Simulation summary

We ran r²SCAN+D4 on the (001) surface of thorium cerium oxide (Th$_2$CeO$_6$) (Immm, no. 71) (slab thickness = 11.7 Å) and found that its computed minimum direct band gap is 2.002 eV.

We ran rSCAN on the (111) surface of antifluorite Mg$_2$Ge (slab thickness = 7.4 Å) and found that its computed minimum direct band gap is 1.129 eV. When bulk Mg2Ge (antifluorite, Fm-3m) is measured, the smallest direct gap is 1.64 eV (E0 transition at k = 0, tentative assignment, electroreflectance).

When the (10-10) surface of wurtzite MgTe (P63mc) (4.0 Å film) is calculated with PBEsol, the computed minimum direct band gap is 2.957 eV. Experiment gives bulk MgTe (β, wurtzite, P63mc) a band gap of 3.49 eV (direct).

We ran r2SCAN on lithium aluminum gallium oxide (Li$_3$Al$_2$GaO$_6$) (P31m, no. 157) and found that its computed minimum direct band gap is 1.911 eV.

When WSeTe (P6$_3$mc, no. 186) is calculated with HSE06@PBE, the computed minimum direct band gap is 1.726 eV.

When the (010) surface of Ga2AlAs3 (Imm2) (12.1 Å film) is calculated with PBE+D3(BJ), the computed minimum direct band gap is 1.317 eV.

We ran HSE06@PBE on AlInCTe (R3m, no. 160) and found that its computed minimum direct band gap is 1.117 eV.

We ran LDA on magnesium aluminum sulfide (MgAl$_2$S$_4$) (R-3m, no. 166) and found that its computed minimum direct band gap is 1.967 eV. Experiment gives MgAl2S4 (Pnma) a band gap of 4.33 eV (single crystal, 13 K, optical absorption).

When scandium silver sulfide (ScAgS$_2$) (R3m, no. 160) is calculated with HSE06, the computed minimum direct band gap is 3.062 eV.

We ran HSE06@PBE on In4TeSeS2 (Cm, monoclinic) and found that its computed minimum direct band gap is 1.203 eV.

When the (110) surface of zinc-blende GaAs (slab thickness = 10.2 Å) is calculated with PBEsol, the computed minimum direct band gap is 1.018 eV. In the lab, bulk GaAs (sphalerite, F-43m) shows a band gap of 1.43 eV (at Γ).

When tungsten molybdenum sulfide (W$_2$MoS$_6$) (Cm, no. 8) is calculated with LDA, the computed minimum direct band gap is 1.458 eV.

When the (10-10) surface of Ca$_2$NH (P-3m1, no. 164) (slab thickness = 9.0 Å) is calculated with LDA, the computed minimum direct band gap is 1.280 eV.

We ran HSE06 on TaInS$_2$Se$_2$ (Pm, no. 6) and found that its computed minimum direct band gap is 0.735 eV.

We ran r2SCAN on the (0001) surface of quartz (SiO$_2$) (P3$_2$21, no. 154) (slab thickness = 5.5 Å) and found that its computed minimum direct band gap is 4.223 eV. Measurements on bulk SiO2 (P42/mnm) find an optical gap of 8.75 eV (single crystal, 290 K, optical absorption threshold).

We ran PBEsol on the (11-20) surface of Ge$_2$SiC (P3m1, no. 156) (slab thickness = 8.7 Å) (remark: doubtful: the gap is so narrow that the bands may be crossed or inverted) and found that its computed minimum direct band gap is 0.142 eV.

We ran PBEsol on the (010) surface of Ga$_4$InP$_3$As$_2$ (Cm, no. 8) (slab thickness = 7.9 Å) and found that its computed minimum direct band gap is 1.248 eV.

We ran LDA on Mo2Se3Te (Cm) and found that its computed minimum direct band gap is 1.117 eV. Experiment gives Mo2Se3Te (alloy, P63/mmc) an optical gap of 1.42 eV (1 layer, photoluminescence peak).

We ran LDA on the (10-10) surface of wurtzite InAs (P6$_3$mc, no. 186) (slab thickness = 11.3 Å) and found that its computed minimum direct band gap is 0.440 eV. In experiments on InAs (wurtzite, P63mc), the band gap is 0.44 eV (nanostructure, 300 K, polarized photocurrent spectroscopy).

We ran HSE06 on LiBGeO4 (I-4) and found that its computed minimum direct band gap is 6.915 eV.

We ran LDA on the (100) surface of In3PAs2 (C2) (12.6 Å film) and found that its computed minimum direct band gap is 0.667 eV. Experiment gives bulk In3PAs2 (alloy, F-43m) a band gap of 0.7 eV (0 K, transmission edge and photoluminescence).

When WZ AlAs is calculated with HSE03, the computed minimum direct band gap is 2.338 eV. Experimentally, AlAs (F-43m) has a smallest direct gap of 3.02 eV (298 K, at zone centre).

When the (11-20) surface of α-GeTe (R3m, no. 160) (slab thickness = 4.2 Å) is calculated with HSE06@PBE, the computed minimum direct band gap is 0.969 eV.

We ran LAK on the (001) surface of alpha-PbO2-type SnO$_2$ (Pbcn, no. 60) (slab thickness = 10.5 Å) and found that its computed minimum direct band gap is 1.161 eV. As measured, SnO2 (Pbcn) has a band gap of 3.74 eV (film, optical transmission).